VWO5 in I4mm, on the lattice of HfWO5 by PBE -> average distance from each atom to its closest neighbor 1.917 Å, average nearest-neighbor distance at the 5-coordinate V site 1.960 Å
Au by SevenNet-0 (machine-learned potential) -> Voigt–Reuss–Hill shear modulus 7.97 GPa, polycrystalline Young's modulus (Hill) 23.45 GPa, polycrystalline Poisson's ratio ν (Hill average) 0.471, isotropic aggregate VP 2.840 km s⁻¹, isotropic aggregate VS 0.665 km s⁻¹, Debye temperature (elastic) 86.06 K; vs expt.: shear modulus 28.5 GPa (polycrystal, hard drawn), Young's modulus 80 GPa, Poisson's ratio 0.424 (fcc (A1)), longitudinal speed of sound 3.24 km/s (polycrystal, 295 K), transverse speed of sound 1.2 km/s (polycrystal, 295 K), Debye temperature 178 K (fcc, 298 K, calorimetric)